DFT results

1. GdWB₄ (Pbam, orthorhombic): PBE+U atomic volume 10.8 Å³/atom
2. ordered NiSi₀.₂₅Ge₀.₇₅ (Pm, monoclinic): DFT (LDA) atomic volume 12.5 Å³/atom
3. ordered Sn₀.₂₅Si₀.₇₅ (P3m1, trigonal): DFT-PBE atomic volume 23.9 Å³/atom
4. TaW2MoSe8 (Pmm2), +1% biaxial strain in the (010) plane: PBE+D3(BJ) atomic volume 20.5 Å³/atom
5. α-SnO (P4/nmm): vdW-DF2 (remark: doubtful: it relaxed to a cell whose proportions differ from the given one's by over 8%) atomic volume 22.3 Å³/atom [expt.: volume 17.46 Å³/atom (diffraction)]
6. HfSi (P63/mmc), started as NiAs type: DFT-PBE atomic volume 20.1 Å³/atom [expt.: HfSi (Pnma): volume 16.97 Å³/atom (diffraction)]
7. ZrSi₃C₂Ge₂ (R3m, rhombohedral), pressurized to 4 GPa: GFN1-xTB (tight binding) atomic volume 16.6 Å³/atom
8. B₂AsSb (P3m1, trigonal): WC atomic volume 16.1 Å³/atom
9. ZnNS3 (C2/m): DFT (LDA) atomic volume 16.1 Å³/atom
10. Ni11Ge2Se4 (P4mm), -1.2% biaxial strain in the (001) plane: rev-vdW-DF2 atomic volume 13.7 Å³/atom
11. wurtzite BAs, -1% (0001) biaxial strain: DFT-PBE atomic volume 13.7 Å³/atom [expt.: unstrained BAs (F-43m): volume 13.63 Å³/atom (diffraction)]
12. ordered Hf₀.₂Zr₀.₈O₂ (I4/m, tetragonal), +1.5% (001) biaxial strain: DFT-PBEsol atomic volume 11.0 Å³/atom
13. Hf₂CrN₃ (P3̄m1, trigonal), +3% (0001) biaxial strain: PBE+rVV10L atomic volume 10.9 Å³/atom
14. InGaSe2 (R3m), -2.4% biaxial strain in the (0001) plane: DFT (LDA) atomic volume 25.0 Å³/atom
15. BaHgPb (C2/m, monoclinic), +1.5% (001) biaxial strain: DFT (r2SCAN) atomic volume 34.2 Å³/atom
16. Sr₃NbZr₂O₉ (P4/mmm, tetragonal): SevenNet-l3i5 (machine-learned potential) atomic volume 14.5 Å³/atom